Computed values

Crystal; Symmetry; System; Theory; Computed widest gap in the density of states around E_F [eV]; Computed highest occupied to lowest unoccupied eigenvalue gap [eV]; experiment
monoclinic Na6Cl5Br; C2/m; neutral bromine-on-chlorine antisite (Br_Cl) (site 1 of 3), 36-atom cell; HSE; 5.885; 5.885; -
SbSeI; Pnma; -; PBE+D3(BJ); 1.315; 1.315; band gap = 1.61 eV (SbSI type)
trigonal Sn3HfS7Se; P3m1; -; HSE06@PBE; 1.399; 1.399; -
rhombohedral AlGaO3; R3c; neutral oxygen vacancy (V_O), 40-atom cell; PBE0; 4.974; 4.974; AlGaO3 (alloy, R-3c): band gap = 6.45 eV (film, XPS energy-loss onset)